* ordered AlAs₀.₅Sb₀.₅ [P4̄m2], biaxial ε_∥ = -0.75%, (001) plane: DFT (PBEsol) elastic constant C13 47.58 GPa, elastic constant C33 97.28 GPa, elastic constant C44 42.51 GPa, energy difference ΔE with respect to the unstrained lattice 0.867 meV/atom, ⟨σ_∥⟩ (tension positive) -0.713 GPa, Poisson's ratio ν_H in the Hill approximation 0.276
* YScN2 [P3m1]: DFT (PBEsol) elastic constant C13 96.89 GPa, elastic constant C33 201.8 GPa, elastic constant C44 104.9 GPa, Poisson's ratio ν_H in the Hill approximation 0.339, longitudinal wave velocity of the polycrystalline aggregate 6.865 km s⁻¹, aggregate shear-wave velocity V_S 3.386 km s⁻¹
* MgGeO2 [R-3m]: DFT (PBEsol) elastic constant C13 96.36 GPa, elastic constant C33 277.9 GPa, elastic constant C44 54.10 GPa, Poisson's ratio ν_H in the Hill approximation 0.300, longitudinal wave velocity of the polycrystalline aggregate 6.819 km s⁻¹, aggregate shear-wave velocity V_S 3.645 km s⁻¹
* C₂TaZr [R3̄m]: DFT (PBEsol) elastic constant C13 173.0 GPa, elastic constant C33 523.9 GPa, elastic constant C44 232.8 GPa, Poisson's ratio ν_H in the Hill approximation 0.213, longitudinal wave velocity of the polycrystalline aggregate 7.338 km s⁻¹, aggregate shear-wave velocity V_S 4.433 km s⁻¹
* O₂Rb [I4/mmm]: DFT (PBEsol) elastic constant C13 4.91 GPa, elastic constant C33 81.54 GPa, elastic constant C44 1.13 GPa, Drude plasma energy ħω_p averaged over directions 2.121 eV, ħω_p,ab 1.550 eV, Drude plasma energy ħω_p along the c axis 2.948 eV
* ordered Ta₀.₅Nb₀.₅C [P6̄m2]: DFT (PBEsol) elastic constant C13 151.8 GPa, elastic constant C33 740.3 GPa, elastic constant C44 64.94 GPa, Drude plasma energy ħω_p averaged over directions 5.397 eV, ħω_p,ab 5.744 eV, Drude plasma energy ħω_p along the c axis 4.625 eV
* TiWRuCu [P4mm]: DFT (PBEsol) elastic constant C13 180.6 GPa, elastic constant C33 285.7 GPa, elastic constant C44 128.1 GPa, Drude plasma energy ħω_p averaged over directions 3.652 eV, ħω_p,ab 4.115 eV, Drude plasma energy ħω_p along the c axis 2.476 eV
* AgBiTe2 [R-3m]: DFT (PBEsol) elastic constant C13 49.09 GPa, elastic constant C33 75.23 GPa, elastic constant C44 26.48 GPa, Poisson's ratio ν_H in the Hill approximation 0.344, longitudinal wave velocity of the polycrystalline aggregate 3.198 km s⁻¹, aggregate shear-wave velocity V_S 1.560 km s⁻¹
* GeNbTa [P3m1]: DFT (r2SCAN) elastic constant C13 142.3 GPa, elastic constant C33 273.2 GPa, elastic constant C44 78.59 GPa, Drude plasma energy ħω_p averaged over directions 4.503 eV, ħω_p,ab 4.604 eV, Drude plasma energy ħω_p along the c axis 4.295 eV
* ordered CdS₀.₅Se₀.₅ [P4̄m2]: DFT (PBEsol) elastic constant C13 50.37 GPa, elastic constant C33 68.50 GPa, elastic constant C44 23.50 GPa, Poisson's ratio ν_H in the Hill approximation 0.369, longitudinal wave velocity of the polycrystalline aggregate 3.854 km s⁻¹, aggregate shear-wave velocity V_S 1.756 km s⁻¹
* defect chalcopyrite Ga₂Te₄Zn: DFT (PBEsol) elastic constant C13 26.26 GPa, elastic constant C33 55.08 GPa, elastic constant C44 29.07 GPa, Poisson's ratio ν_H in the Hill approximation 0.243, longitudinal wave velocity of the polycrystalline aggregate 3.329 km s⁻¹, aggregate shear-wave velocity V_S 1.939 km s⁻¹
* Al₂InN₄Sc [R3̄m]: DFT (PBEsol) elastic constant C13 93.39 GPa, elastic constant C33 491.3 GPa, elastic constant C44 132.9 GPa, Poisson's ratio ν_H in the Hill approximation 0.229, longitudinal wave velocity of the polycrystalline aggregate 8.699 km s⁻¹, aggregate shear-wave velocity V_S 5.159 km s⁻¹
* breithauptite (NiSb) [P63/mmc]: DFT (PBEsol) elastic constant C13 90.92 GPa, elastic constant C33 199.9 GPa, elastic constant C44 69.84 GPa, Drude plasma energy ħω_p averaged over directions 6.343 eV, ħω_p,ab 6.512 eV, Drude plasma energy ħω_p along the c axis 5.993 eV
* α-La: DFT (r2SCAN) elastic constant C13 9.81 GPa, elastic constant C33 48.69 GPa, elastic constant C44 12.34 GPa, Poisson's ratio ν_H in the Hill approximation 0.250, longitudinal wave velocity of the polycrystalline aggregate 2.589 km s⁻¹, aggregate shear-wave velocity V_S 1.494 km s⁻¹; vs experimental value: Poisson's ratio = 0.28 (polycrystal, 295 K), longitudinal speed of sound = 2770 m/s (hexagonal, 293 K), transverse speed of sound = 1540 m/s (α)
* MgHgS2 [P-4m2]: DFT (PBEsol) elastic constant C13 51.66 GPa, elastic constant C33 64.85 GPa, elastic constant C44 24.03 GPa, Poisson's ratio ν_H in the Hill approximation 0.371, longitudinal wave velocity of the polycrystalline aggregate 3.998 km s⁻¹, aggregate shear-wave velocity V_S 1.809 km s⁻¹
* AlB₂N₂P [I4̄m2]: DFT (PBEsol) elastic constant C13 136.7 GPa, elastic constant C33 397.9 GPa, elastic constant C44 198.4 GPa, Poisson's ratio ν_H in the Hill approximation 0.195, empirical-model Hv 25.03 GPa, longitudinal wave velocity of the polycrystalline aggregate 11.70 km s⁻¹
* NbRh [P4/mmm]: DFT-LDA elastic constant C13 194.7 GPa, elastic constant C33 424.1 GPa, elastic constant C44 124.8 GPa, Poisson's ratio ν_H in the Hill approximation 0.338, longitudinal wave velocity of the polycrystalline aggregate 5.931 km s⁻¹, aggregate shear-wave velocity V_S 2.936 km s⁻¹
* BGaP₂ [R3m]: DFT (PBEsol) elastic constant C13 50.60 GPa, elastic constant C33 282.3 GPa, elastic constant C44 73.30 GPa, Poisson's ratio ν_H in the Hill approximation 0.209, empirical-model Hv 12.17 GPa, longitudinal wave velocity of the polycrystalline aggregate 7.608 km s⁻¹
* Ru: DFT (PBEsol) elastic constant C13 192.0 GPa, elastic constant C33 708.1 GPa, elastic constant C44 206.5 GPa, Poisson's ratio ν_H in the Hill approximation 0.244, longitudinal wave velocity of the polycrystalline aggregate 7.124 km s⁻¹, aggregate shear-wave velocity V_S 4.148 km s⁻¹; vs experimental value: C13 = 168 GPa (hcp, 300 K), C33 = 624.2 GPa (hcp, single crystal, 298 K), C44 = 189.2 GPa (hexagonal, single crystal, 293 K, ultrasonic), Poisson's ratio = 0.25 (hcp, 298 K, annealed), longitudinal speed of sound = 6534 m/s (hcp), transverse speed of sound = 3740 m/s (hcp)
* CHfMoN [P3m1]: DFT (PBEsol) elastic constant C13 120.3 GPa, elastic constant C33 768.9 GPa, elastic constant C44 150.2 GPa, Drude plasma energy ħω_p averaged over directions 3.532 eV, ħω_p,ab 4.231 eV, Drude plasma energy ħω_p along the c axis 1.273 eV
* NiAs-type NiTe: DFT (PBEsol) elastic constant C13 82.56 GPa, elastic constant C33 177.4 GPa, elastic constant C44 32.21 GPa, Drude plasma energy ħω_p averaged over directions 5.970 eV, ħω_p,ab 5.614 eV, Drude plasma energy ħω_p along the c axis 6.626 eV
* ZnSiN2 [P3m1]: DFT-LDA elastic constant C13 98.06 GPa, elastic constant C33 435.6 GPa, elastic constant C44 78.74 GPa, Poisson's ratio ν_H in the Hill approximation 0.279, longitudinal wave velocity of the polycrystalline aggregate 8.163 km s⁻¹, aggregate shear-wave velocity V_S 4.521 km s⁻¹
* TiMoN2 [P-6m2]: DFT (PBEsol) elastic constant C13 146.0 GPa, elastic constant C33 763.1 GPa, elastic constant C44 222.2 GPa, Poisson's ratio ν_H in the Hill approximation 0.221, longitudinal wave velocity of the polycrystalline aggregate 9.269 km s⁻¹, aggregate shear-wave velocity V_S 5.550 km s⁻¹
* hcp Os: DFT (PBEsol) elastic constant C13 248.9 GPa, elastic constant C33 894.2 GPa, elastic constant C44 273.0 GPa, Poisson's ratio ν_H in the Hill approximation 0.239, longitudinal wave velocity of the polycrystalline aggregate 6.001 km s⁻¹, aggregate shear-wave velocity V_S 3.514 km s⁻¹; vs experimental value: C13 = 217.8 GPa (single crystal, 300 K), C33 = 819.9 GPa (single crystal, 300 K), C44 = 270 GPa (single crystal), Poisson's ratio = 0.25 (hexagonal, 293 K), longitudinal speed of sound = 5750 m/s (polycrystal, 293 K), transverse speed of sound = 3340 m/s (hcp)